Calculations on orthorhombic CuCl2 (Pnnm) (-3% biaxial strain in the (010) plane) with rev-vdW-DF2 yield a magnetic moment of 0.28 μB/atom.
With GFN1-xTB (tight binding), we obtain for 21R-SiC (R3m) (+0.8% biaxial strain in the (10-10) plane) (remark: doubtful) an electron effective mass of 0.57 mₑ. In experiments on unstrained SiC (phase not stated), the electron mass is 0.6 m_e (mean value).
With DFT-PBE, we obtain for tetragonal Ge3C (P-4m2) a D_calc of 5.424 g cm⁻³, an average nearest-neighbor distance ⟨d_NN⟩ of 2.192 Å, a lattice constant a of 3.646 Å, a lattice constant c of 5.293 Å and an average C-site bond length (4 nearest neighbors) of 2.124 Å.
With PET-OMAD-S (machine-learned potential), we obtain for TaNbSe3 (P21/m) a polycrystalline shear modulus in the Voigt-Reuss-Hill approximation of 43.29 GPa and a polycrystalline Young's modulus (Hill) of 111.0 GPa.
Calculations on orthorhombic NiPd5Ge3 (Amm2) (-1.6% biaxial strain in the (001) plane) with TPSS yield an electronic DOS in a window of about ±0.2 eV centered on the Fermi energy of 0.236 states/eV per atom, an elastic strain energy of 4.310 meV/atom and a mean in-plane stress (negative in compression) of -2.972 GPa.
Calculations on rhombohedral GeSi3 (R3m) with Tersoff (force field) (remark: without LO-TO splitting) yield a highest Γ-point phonon frequency of 518 1/cm. In experiments on Si0.75Ge0.25 (diamond-type random alloy, Fd-3m), the highest zone-centre phonon is 502 cm⁻¹ (film, 300 K, Raman scattering).
Calculations on orthorhombic In2B2N3P (Amm2) with DFT-PBEsol yield a D_calc of 5.452 g cm⁻³, an average nearest-neighbor distance ⟨d_NN⟩ of 1.778 Å, a lattice constant a of 2.974 Å, a unit cell dimension b of 5.233 Å, a lattice constant c of 12.69 Å and an average In-site bond length (4 nearest neighbors) of 2.451 Å.
With DFT-PBE, we obtain for monoclinic SnPb2S2Se (Cm) a lattice constant a of 7.407 Å, a unit cell dimension b of 4.253 Å, a lattice constant c of 10.44 Å, a D_calc of 6.832 g cm⁻³, an average nearest-neighbor distance ⟨d_NN⟩ of 2.863 Å and a β angle of the conventional unit cell of 90.33 degrees.
Calculations on rhombohedral Ga2TeSe (R3m) (-3.6% biaxial strain in the (0001) plane) with r²SCAN+D3(BJ) yield a (0001) out-of-plane strain of 2.200 %.
With DFT-PBE, we obtain for fcc Ni a magnetic moment of 0.64 μB/atom. Experiment gives it a saturation moment per atom of 0.604 μB (fcc).
Calculations on Ga2TeS (R-3m) with PET-OMAD-S (machine-learned potential) yield a C44 of 18.21 GPa, a ν_H of 0.363, a longitudinal wave velocity of the polycrystalline aggregate of 3.782 km/s, a v_t (polycrystal) of 1.753 km/s and a Debye temperature (elastic) of 213.2 K.
With DFT-PBEsol, we obtain for rhombohedral AuInCu6S4 (R-3) (-1.5% biaxial strain in the (10-10) plane) (remark: doubtful) an electronic DOS in a window of about ±0.4 eV centered on the Fermi energy of 0.223 states/eV per atom.
Calculations on tetragonal PbGe (I-4m2) with PET-OMat-S (machine-learned potential) yield a volume per atom of 26.3 Å^3/atom.
Calculations on metacinnabar (HgS) with DFT (LDA) yield a polycrystalline shear modulus in the Voigt-Reuss-Hill approximation of 15.95 GPa, a polycrystalline Young's modulus (Hill) of 44.33 GPa, a C11 of 77.72 GPa, a C12 of 61.45 GPa, a C44 of 24.98 GPa and a ν_H of 0.390. In experiments on it, the C11 is 81.3 GPa (cubic), the C12 is 62.2 GPa (cubic) and the C44 is 26.4 GPa (cubic).
With DFT (r2SCAN), we obtain for a sheet of SnGeBi4Te8 (remark: doubtful) a valence band maximum below the vacuum level of 5.35 eV.
With DFT-PBEsol, we obtain for trigonal CdMgS2 (P3m1) (-3% uniaxial strain along [11-20]) a lattice constant a of 4.088 Å, a lattice constant c of 6.628 Å, a D_calc of 3.557 g cm⁻³, an average nearest-neighbor distance ⟨d_NN⟩ of 2.462 Å, a shortest bond length from Cd to its first coordination sphere of 2.507 Å and a first-shell Cd bond distance (max.) of 2.521 Å.
With WC, we obtain for a 2D sheet of PbTe an electron effective mass of 0.12 mₑ.
With DFT-PBE, we obtain for monoclinic CoSc3BC3 (Cm) (-0.75% uniaxial strain along [100]) a lattice constant a of 12.90 Å, a unit cell dimension b of 3.412 Å, a lattice constant c of 4.437 Å, a D_calc of 4.337 g cm⁻³, an average nearest-neighbor distance ⟨d_NN⟩ of 1.882 Å and a shortest bond length from Co to its first coordination sphere of 2.091 Å.
With MACE-MPA-0 (machine-learned potential), we obtain for tetragonal Ti2PN (P4/mmm) (at 6 GPa) a volume per atom of 12.0 Å^3/atom.
With DFT (LDA), we obtain for Cd3Ga2SnO8 (Cm) (remark: doubtful: it includes the strain energy of another functional's geometry) a formation energy per atom of -1.68 eV per atom.
Calculations on rhombohedral AlGaNP (R3m) with DFT-PBE yield a formation energy per atom of -0.23 eV per atom.
Calculations on monoclinic Al6Sb5As (Pm) with hybrid DFT (HSE06) yield a calculated smallest direct gap of 1.440 eV.
With DFT (LDA), we obtain for hexagonal ScB7P8 (P-6m2) (remark: doubtful: it includes the strain energy of another functional's geometry) a formation energy per atom of 0.29 eV per atom.
With DFT-PBE, we obtain for TaWCN (Pmm2) an electronic DOS in a window of about ±0.2 eV centered on the Fermi energy of 0.081 states/eV per atom.